First-principles data

r²SCAN run on Hf₃WO₈ (Immm, orthorhombic) (remark: doubtful) finished: b-axis length = 6.774 Å, c-axis lattice parameter = 6.845 Å, mean Hf-site bond distance (CN = 6) = 2.088 Å
r2SCAN+rVV10 run on GeSn₃O₄ (Amm2, orthorhombic) (remark: doubtful: two programs disagree under rVV10) finished: b-axis length = 7.236 Å
r²SCAN run on Sb₂SO₆ (C2/c, monoclinic), -1.5% biaxial strain in the (010) plane (remark: doubtful: two programs disagree under PBEsol) finished: b-axis length = 4.794 Å, c-axis lattice parameter = 8.730 Å
r²SCAN run on TeO₂ (Fdd2, orthorhombic), +3% biaxial strain in the (001) plane finished: b-axis length = 10.70 Å, c-axis lattice parameter = 4.377 Å, mass density = 5.355 g/cm³, average distance from each atom to its closest neighbor = 1.882 Å, shortest center-to-vertex distance in the Te coordination polyhedron = 1.882 Å, longest center-to-vertex distance in the Te coordination polyhedron = 2.162 Å [observed: unstrained TeO2 (α (paratellurite), P41212): density = 6 g/cm³ (single crystal)]
r²SCAN run on GeO₂ (Ama2, orthorhombic) (remark: doubtful: two programs disagree under PBEsol) finished: b-axis length = 8.969 Å
r2SCAN+D3(BJ) run on Ge₂STe₃ (Cm, monoclinic), +1.6% biaxial strain in the (001) plane finished: b-axis length = 6.494 Å
GGA-PBEsol run on WHfMoO₆ (P1, triclinic) (remark: not the ground state; doubtful) finished: b-axis length = 5.039 Å, c-axis lattice parameter = 7.016 Å
HSE run on PbCu2SiSe2Te2 (C2) (remark: doubtful: two programs disagree under PBEsol) finished: b-axis length = 8.937 Å
GGA-PBEsol run on TlHPbF₆ (P1, triclinic) (remark: doubtful) finished: b-axis length = 6.029 Å, c-axis lattice parameter = 6.036 Å
HSE06+D3 run on CH2ClF (P21) (remark: doubtful: two programs disagree under rVV10) finished: b-axis length = 4.212 Å, c-axis lattice parameter = 6.862 Å [observed: a = 6.768, b = 4.148, c = 5.021 Å (30 K, neutron powder diffraction, on the paper's own axes)]
GGA-PBEsol run on ZnV₂O₆ (C2, monoclinic), +0.75% biaxial strain in the (100) plane finished: b-axis length = 3.633 Å, c-axis lattice parameter = 6.786 Å, mass density = 3.586 g/cm³, average distance from each atom to its closest neighbor = 1.736 Å, shortest center-to-vertex distance in the O coordination polyhedron = 1.652 Å, longest center-to-vertex distance in the O coordination polyhedron = 1.976 Å
r²SCAN run on Au5Zn (P2/m) finished: b-axis length = 4.186 Å, c-axis lattice parameter = 6.504 Å, mass density = 17.12 g/cm³, average distance from each atom to its closest neighbor = 2.798 Å, avg. distance from Zn to its 12 NNs = 2.859 Å